First-principles data

| crystal | space group | case | theory | remark | result | expt. |
|---|---|---|---|---|---|---|
| InAlP$_2$ | R3m | +1% biaxial strain parallel to (11$\bar{2}$0) | LDA | doubtful: the result may owe much to the strain of another method's geometry | computed min. direct gap 1.083 eV | Al0.5In0.5P (alloy, F-43m): smallest direct gap 2.61 eV (film, 6e+17 carriers per cm³, p-type cladding layer in laser structure, photoreflectance) |
| Na$_2$CuAg$_3$Cl$_6$ | C2 | - | PET-OMat-S (machine-learned potential) | - | B$_0$ 26 GPa | - |
| CaHgO$_2$ | R$\bar{3}$m | +4.5% [11$\bar{2}$0] uniaxial strain | HSE06 | - | unit-cell parameter c 18.66 Å; crystallographic density D$_x$ 6.261 g cm⁻³; average distance from each atom to its closest neighbor 2.074 Å; shortest Ca–neighbor distance in the first coordination shell 2.370 Å; d$_{max}$ from Ca to its first coordination shell 2.418 Å; avg. transverse strain ε$_T$ -0.937 % | - |
| Cs$_2$Li$_3$At$_5$ | C2/m | under biaxial strain of +3.6% in the (100) plane, other dimensions fixed | r2SCAN | - | E$_{strained}$ − E$_{unstrained}$ 7.247 meV per atom; mean in-plane stress σ$_∥$ (positive = tensile) 0.691 GPa | - |
| Ta$_4$Nb$_3$W | P4/mmm | - | PET-OMat-S (machine-learned potential) | - | lowest zone-center optical phonon frequency (negative if imaginary) 34.94 cm⁻¹ | - |
| Ti$_2$PdFeZn$_2$In$_2$ | P$\bar{4}$m2 | - | PET-OMat-S (machine-learned potential) | - | B$_0$ 114 GPa | - |
| NdNiSi$_3$ | I4mm | - | r2SCAN | - | magnetic moment 0.6 μB per atom | - |
| V$_8$NiPd | Cmmm | - | PBEsol+DMFT | - | largest local d moment surviving at long times in the paramagnet 0.444 μ_B; largest instantaneous d-electron local moment 1.994 μ_B; quasiparticle mass renormalisation 1.390 | - |
| HgZn$_3$SeTe$_3$ | Pmm2 | - | Stillinger-Weber (force field) | - | atomic volume 28 A^3/atom | - |
| Lu$_2$AsO$_2$ | I4/mmm | - | SevenNet-l3i5 (machine-learned potential) | - | B$_0$ 72 GPa | - |
| Co2AgGa2 | P-3m1 | - | r2SCAN | - | magnetic moment 0.5 μB per atom | - |
| Pb$_2$Cd$_2$S$_3$Se | R$\bar{3}$m | - | PBEsol | - | atomic volume 23 A^3/atom | - |
| Y3LuB4 | Cm | - | HSE06 | - | lowest zone-center optical phonon frequency (negative if imaginary) 113.5 cm⁻¹ | - |
| SrLaAg$_2$As$_2$ | P$\bar{3}$m1 | - | r2SCAN | - | lowest zone-center optical phonon frequency (negative if imaginary) 73.41 cm⁻¹ | - |
| ZnN$_6$ | P2$_1$/c | - | PET-OMAD-S+D3(BJ) (machine-learned potential) | without LO-TO splitting | highest-frequency Γ mode without LO–TO splitting 2281 cm⁻¹ | - |
| CuInC$_4$N$_4$ | P$\bar{4}$3m | - | HSE06 | - | computed E$_g$ 4.7 eV | - |
| ReO3-type ScF$_3$ | - | - | HISS | - | computed E$_g$ 10.1 eV | - |
| Bi$_2$Sb$_2$S$_2$Te$_3$Se | Cm | - | r2SCAN+D3(BJ) | - | ΔE$_f$ -0.3 eV atom⁻¹ | - |
| Ruddlesden-Popper Ba$_2$SnO$_4$ | - | -1% [110] uniaxial strain | GLLB-SC | - | computed E$_g$ 5.3 eV | - |
| reidite (ZrSiO$_4$) | I4$_1$/a | - | HSE06 | - | computed min. direct gap 6.110 eV | - |
| Li2GeSTe2 | P3m1 | - | r2SCAN | - | average DOS within approximately ±0.2 eV of the Fermi level 0.452 states/eV per atom | - |
| CdZnS$_2$ | R3m | - | HSE06 | - | crystallographic density D$_x$ 4.434 g cm⁻³; average distance from each atom to its closest neighbor 2.413 Å; unit cell dimension a 3.987 Å; unit-cell parameter c 39.49 Å; mean distance between the zinc site and the 4 closest atoms 2.394 Å | - |
| SiSSe | Ima2 | at 8 GPa | LDA | without LO-TO splitting | highest-frequency Γ mode without LO–TO splitting 600 cm⁻¹ | - |
| tungstenite (WS$_2$) | P6$_3$/mmc | P = 4 GPa | r2SCAN+D3(BJ) | - | atomic volume 17 A^3/atom | WS2 (P63/mmc) at ambient pressure: volume 17.68 Å³/atom (diffraction) |